Calculated properties

Within r2SCAN, bcc Al is found to have a volume of 16.1 A^3/atom. In the lab, Al (Fm-3m) shows a volume of 16.60 Å³/atom (diffraction).

Within PBE+D3(BJ), PdTeSe (space group P3m1, No. 156) (under biaxial strain of +1% in the (11-20) plane) is found to have a volume of 21.7 A^3/atom.

Ta6Co16GeSi6 (space group Fm-3m, No. 225) was studied in PBE, where its volume equals 12.1 A^3/atom.

Within PBE, V6Co6B (space group Fd-3m) is found to have a volume of 11.5 A^3/atom.

Within PBEsol, Fe3Ag3Sb2 (space group P4mm) is found to have a volume of 16.1 A^3/atom.

Ta3W2C5 (space group Immm, No. 71) (under biaxial strain of +1% in the (001) plane) was studied in PBE, where its volume equals 11.0 A^3/atom.

Within PBE, WCrO4 (space group Cmmm, No. 65) is found to have a volume of 10.7 A^3/atom.

ZnHgSeTe (space group Pmm2, No. 25) (under biaxial strain of -1% in the (100) plane) was studied in PBE+D3, where its volume equals 28.2 A^3/atom.

Within PBEsol, Co3GeSi2 (space group Cmmm, No. 65) is found to have a volume of 11.0 A^3/atom.

Within r2SCAN, Nb5MoC3B3 (space group P3m1, No. 156) is found to have a volume of 11.6 A^3/atom.

Pb4C3Ge (space group Pmm2) was studied in rev-vdW-DF2, where its volume equals 22.1 A^3/atom.

Pb2TiRuO6 (space group I4/m) (+1.6% uniaxial strain along [001]) was studied in r2SCAN, where its volume equals 12.3 A^3/atom.

Cd2SeTe (space group R3m, No. 160) (under biaxial strain of -3% in the (0001) plane) was studied in vdW-DF2, where its volume equals 35.0 A^3/atom.

Within PBE, PbSnAs2 (space group R3m, No. 160) is found to have a volume of 27.5 A^3/atom.

Within rigid-ion Morse (force field), cubic SrTiO3 (space group Pm-3m, No. 221) (under biaxial strain of -1.6% in the (001) plane) is found to have a volume of 11.9 A^3/atom. In experiments on unstrained SrTiO3 (Pm-3m), the volume is 11.91 Å³/atom (diffraction).

Ga3AlN4 (space group P3m1, No. 156) was studied in PET-MAD-S 1.6 (machine-learned potential), where its volume equals 11.1 A^3/atom.

Within PET-OMat-S+D3(BJ) (machine-learned potential), Ga2AlN3 (space group P3m1, No. 156) (under biaxial strain of +1.5% in the (0001) plane) is found to have a volume of 11.4 A^3/atom.

Bi2Te3 (space group R-3m, No. 166) was studied in GFN1-xTB (tight binding), where its volume equals 30.3 A^3/atom. Measurements on Bi2Te3 (R-3m) find a volume of 33.87 Å³/atom (diffraction).

LiZn3B (space group P6/mmm, No. 191) was studied in MACE-MPA-0 (machine-learned potential), where its volume equals 14.5 A^3/atom.

PdRuSi2 (space group P21/m, No. 11) (under biaxial strain of +2% in the (001) plane) was studied in PBE, where its volume equals 14.6 A^3/atom.

Within PBEsol, Hf3SnO8 (space group Pmm2, No. 25) is found to have a volume of 11.0 A^3/atom.

Cu4AuAgSn4 (space group Pm, No. 6) was studied in LDA, where its volume equals 17.6 A^3/atom.

CrNiTe2 (space group P-3m1, No. 164) (-3% uniaxial strain parallel to [11-20]) was studied in PBEsol, where its volume equals 18.7 A^3/atom.

Within PBE, Mn5Zn5B2 (space group C2, No. 5) is found to have a volume of 12.5 A^3/atom.